Computed values

r²SCAN gives Li2Ba4SrGa2P4H2S2 (space group Imm2, No. 44) a compression modulus of 50 GPa.
r²SCAN+rVV10 predicts that TlAlO2 (space group R32, No. 155) has a mean atomic volume of 14.6 Å^3/atom. As measured, TlAlO2 (R-3m) has a volume of 14.90 Å³/atom (diffraction).
r²SCAN predicts that Y2SiO4(CO3) (space group P-1, No. 2) has a magnetic moment of 0.00 μB/atom.
r²SCAN+rVV10 gives cubic N2O4 (space group Im-3) a formation energy of -0.23 eV atom⁻¹.
r²SCAN+rVV10 gives Sn3SbAs2 (space group I4/mmm) a modulus of rigidity (G) of 38 GPa and a modulus of elasticity of 96 GPa.
r²SCAN gives LaSm2Th4N7 (space group P1) a calculated density of 10.15 g/cm^3, a formation energy with respect to competing phases of 8 meV per atom and a D(EF) of 0.33 per eV per atom.
r²SCAN gives Cs3CuSiTe3Se (space group Cm) a mean atomic volume of 40.6 Å^3/atom.
r²SCAN+rVV10 gives LiSrB2 (space group P4/mmm, No. 123) a formation energy of -0.25 eV atom⁻¹.
Boltzmann equation in r²SCAN predicts that Cu6Mn2S5 (space group Cc) (temperature: 300) (remark: without scattering by spins) has an isotropic average of the lattice thermal conductivity tensor at room temperature (Boltzmann transport, r2SCAN meta-GGA) of 0.94 W m⁻¹ K⁻¹, a smallest eigenvalue of the κL tensor at room temperature (r2SCAN-BTE) of 0.75 W m⁻¹ K⁻¹ and an anisotropy factor κ_lat(max)/κ_lat(min) at room temperature from the BTE with the r2SCAN meta-GGA of 1.39.
G0W0 from r²SCAN (with r²SCAN's spin-orbit coupling added) gives Ba3BO4F (space group I4/mcm, No. 140) a theoretical direct QP gap (G₀W₀+SOC) of 5.84 eV and a theoretical G0W0+SOC direct–fundamental gap difference of 0.13 eV.
HSE gives Th2SiH2S (space group P-3m1, No. 164) a theoretical smallest valence-to-conduction band separation at the same k-point of 0.49 eV.
strained cells' levels (r²SCAN, without spin-orbit coupling) predicts that rhombohedral Bi2Te3 (space group R-3m, No. 166) has a deformation potential constant for holes of 4.2 eV.
r²SCAN gives Ru3Rh3H4 (space group R-3m, No. 166) a compression modulus of 262 GPa.
Boltzmann equation in PET-MAD, on a structure that the potential relaxed and DFT didn't gives Cu2BeSiSe4 (space group Pmn2_1, No. 31) (temperature: 300) a relative coherence contribution to the lattice thermal conductivity at room temperature (BTE, machine-learned potential) of 2.43 %, a τ_4ph⁻¹/τ_tot⁻¹ for heat-carrying phonons at room temperature (machine-learned potential, Boltzmann equation) of 10.8 %, a phonon MFP at 50% of cumulative κL at room temperature from the Boltzmann transport equation with an MLIP of 117.0 nm, a κ_lat (a axis, 300 K, MLIP-BTE) of 6.66 W m⁻¹ K⁻¹, a phononic thermal conductivity κph parallel to the crystallographic b axis at room temperature from the BTE with a machine learning potential (MLP) of 5.58 W m⁻¹ K⁻¹ and a MLIP-based BTE lattice thermal conductivity along c at room temperature of 6.23 W m⁻¹ K⁻¹.
r²SCAN+U predicts that Cu3Co2ScO6 (space group P6_3/mcm, No. 193) has a mean atomic volume of 10.7 Å^3/atom.
HSE gives BaSr2HgHf2Zr2O12 (space group C2) (temperature: 300) a largest eigenvalue of the HSE06 κl tensor at room temperature of 1.84 W m⁻¹ K⁻¹, a HSE06-BTE average κ_lat at room temperature with no isotope scattering of 1.59 W m⁻¹ K⁻¹, a proportion of heat-carrying phonon scattering due to 4-phonon interactions at room temperature (Peierls-Boltzmann equation, HSE06 hybrid functional) of 14.7 %, a phonon mean free path at 50% cumulative lattice thermal conductivity at room temperature (BTE, HSE06) of 3.5 nm, a lattice thermal conductivity κa at room temperature (Boltzmann transport, HSE06 hybrid functional) of 1.84 W m⁻¹ K⁻¹ and a lattice contribution to the thermal conductivity along b at room temperature (Boltzmann transport, HSE06 hybrid functional) of 1.41 W m⁻¹ K⁻¹.